Simulation summary

Within PET-MAD-S 1.6 (machine-learned potential), LaRu2Cd2B (P4/mmm) is found to have an E_f of -0.20 eV/atom.
Experiment gives unstrained Ta3N5 (Cmcm) a volume of 12.82 Å³/atom (diffraction). Ta3N5 (Imm2) (+3% biaxial strain in the (001) plane) was studied in PET-OMAD-S+D3(BJ) (machine-learned potential), where its atomic volume equals 11.6 Å³/atom.
Cd4HfSnO8 (P2/m) (-0.5% biaxial strain in the (010) plane) was studied in PBEsol, where its electron effective mass m* equals 0.17 m_0.
Within PBEsol, a sheet of PbSe is found to have an average in-plane Young's modulus of the sheet of 54.54 N/m.
CdMnSeTe (Cm) (-1% biaxial strain in the (001) plane) was studied in PBEsol, where its maximum atom-resolved spin moment equals 4.304 μB, its energy difference ΔE with respect to the unstrained lattice equals 1.276 meV/atom and its average in-plane normal stress (+ tensile, − compressive) equals -0.678 GPa.
Within r2SCAN, Ca3Hg2 (#127) (remark: doubtful) is found to have a D(E) averaged from about 0.2 eV below to about 0.2 eV above EF of 0.802 states/eV per atom.
Within PBE, Sr4Ga2PN (Amm2) is found to have an atomic volume of 28.9 Å³/atom.
PbHgS2 (#166) was studied in PBEsol, where its atomic volume equals 22.9 Å³/atom.
AuPS4 (I-4) was studied in PBE, where its compression modulus equals 23 GPa.
TaNbO4 (#65) (3 GPa) was studied in SevenNet-0 (machine-learned potential), where its atomic volume equals 12.0 Å³/atom.
Al2AsSb (#156) was studied in WC, where its E_f equals -0.25 eV/atom.
Within PET-MAD-S 1.6+D3(BJ) (machine-learned potential), KAgO2 (#63) (remark: doubtful: it relaxed to a cell whose proportions differ from the given one's by over 8%) is found to have an atomic volume of 17.7 Å³/atom.